DFT results

Formula & Space group & Functional & Remark & Result & expt. \\
\hline
defect chalcopyrite CdIn2Te4 & I-4, tetragonal & r2SCAN+rVV10 & - & max. phonon frequency 185 cm^-1; highest long-wavelength LO phonon frequency ω_LO 185 cm^-1; centroid of the phonon DOS 105 cm^-1; T_D derived from the average phonon frequency 201 K; largest phonon DOS gap 11 cm^-1; vibrational energy at 0 K 19.5 meV atom⁻¹ & - \\
Ti5GaSb2 & I4/mcm, tetragonal & r2SCAN & - & max. phonon frequency 341 cm^-1; centroid of the phonon DOS 192 cm^-1; T_D derived from the average phonon frequency 369 K; largest phonon DOS gap 0 cm^-1; vibrational energy at 0 K 35.8 meV atom⁻¹; specific heat c_v at 298 K 0.334 kJ/(kg K) & - \\
La2InGe2 & P4/mbm, tetragonal & r2SCAN & - & max. phonon frequency 217 cm^-1; centroid of the phonon DOS 108 cm^-1; T_D derived from the average phonon frequency 208 K; largest phonon DOS gap 35 cm^-1; vibrational energy at 0 K 20.2 meV atom⁻¹; specific heat c_v at 298 K 0.226 kJ/(kg K) & - \\
perovskite SmTiO3 & - & r2SCAN+U & - & max. phonon frequency 657 cm^-1; highest long-wavelength LO phonon frequency ω_LO 656 cm^-1; centroid of the phonon DOS 326 cm^-1; T_D derived from the average phonon frequency 626 K; largest phonon DOS gap 56 cm^-1; vibrational energy at 0 K 60.7 meV atom⁻¹ & - \\
Bi4V2O11 & P-1, triclinic & r2SCAN & - & max. phonon frequency 953 cm^-1; highest long-wavelength LO phonon frequency ω_LO 953 cm^-1; centroid of the phonon DOS 313 cm^-1; T_D derived from the average phonon frequency 600 K; largest phonon DOS gap 196 cm^-1; vibrational energy at 0 K 58.2 meV atom⁻¹ & - \\
ordered Mg0.5Zn0.5Ag & Fm-3m, cubic & r2SCAN & - & max. phonon frequency 249 cm^-1; centroid of the phonon DOS 132 cm^-1; T_D derived from the average phonon frequency 252 K; largest phonon DOS gap 94 cm^-1; vibrational energy at 0 K 24.5 meV atom⁻¹; specific heat c_v at 298 K 0.313 kJ/(kg K) & - \\
Hg2CdTe3 & Cc, monoclinic & r2SCAN+rVV10 & may be too low, without LO-TO splitting & max. phonon frequency 153 cm^-1 & - \\
CsEr6CI12 & R-3, rhombohedral & r2SCAN+rVV10 & may be too low, without LO-TO splitting & max. phonon frequency 294 cm^-1 & - \\
LaIrGe & I41md, tetragonal & r2SCAN & - & max. phonon frequency 246 cm^-1; centroid of the phonon DOS 121 cm^-1; T_D derived from the average phonon frequency 233 K; largest phonon DOS gap 60 cm^-1; vibrational energy at 0 K 22.6 meV atom⁻¹; specific heat c_v at 298 K 0.179 kJ/(kg K) & - \\
yttrium aluminum garnet (Y3Al5O12) & - & r2SCAN & - & max. phonon frequency 868 cm^-1; centroid of the phonon DOS 434 cm^-1; T_D derived from the average phonon frequency 833 K; largest phonon DOS gap 40 cm^-1; vibrational energy at 0 K 80.8 meV atom⁻¹; specific heat c_v at 298 K 0.584 kJ/(kg K) & Debye temperature 741 K (from elastic constants) \\
Rh2O3(II)-type Al2O3 & - & r2SCAN & - & max. phonon frequency 901 cm^-1; highest long-wavelength LO phonon frequency ω_LO 901 cm^-1; centroid of the phonon DOS 494 cm^-1; T_D derived from the average phonon frequency 947 K; largest phonon DOS gap 0 cm^-1; vibrational energy at 0 K 91.8 meV atom⁻¹ & Al2O3 (phase not stated): Debye temperature 923 K \\
monoclinic V2O3 & - & r2SCAN+U & - & max. phonon frequency 697 cm^-1; highest long-wavelength LO phonon frequency ω_LO 697 cm^-1; centroid of the phonon DOS 389 cm^-1; T_D derived from the average phonon frequency 746 K; largest phonon DOS gap 0 cm^-1; vibrational energy at 0 K 72.3 meV atom⁻¹ & V2O3 (phase not stated): Debye temperature 643 K (150 to 273 K, from elastic constants) \\
DyIrSi & Pnma, orthorhombic & r2SCAN & - & max. phonon frequency 370 cm^-1; centroid of the phonon DOS 177 cm^-1; T_D derived from the average phonon frequency 340 K; largest phonon DOS gap 103 cm^-1; vibrational energy at 0 K 33.0 meV atom⁻¹; specific heat c_v at 298 K 0.181 kJ/(kg K) & - \\
InSe & Pmmn, orthorhombic & r2SCAN+rVV10 & - & max. phonon frequency 240 cm^-1; centroid of the phonon DOS 114 cm^-1; T_D derived from the average phonon frequency 220 K; largest phonon DOS gap 22 cm^-1; vibrational energy at 0 K 21.3 meV atom⁻¹; specific heat c_v at 298 K 0.249 kJ/(kg K) & InSe (hexagonal): Debye temperature 190 K \\
tetragonal Sr2NiWO6 & - & r2SCAN+U & - & max. phonon frequency 853 cm^-1; centroid of the phonon DOS 322 cm^-1; T_D derived from the average phonon frequency 619 K; largest phonon DOS gap 101 cm^-1; vibrational energy at 0 K 60.0 meV atom⁻¹; specific heat c_v at 298 K 0.386 kJ/(kg K) & - \\
HgCdSeS & R3m, rhombohedral & r2SCAN+rVV10 & may be too low, without LO-TO splitting & max. phonon frequency 280 cm^-1 & - \\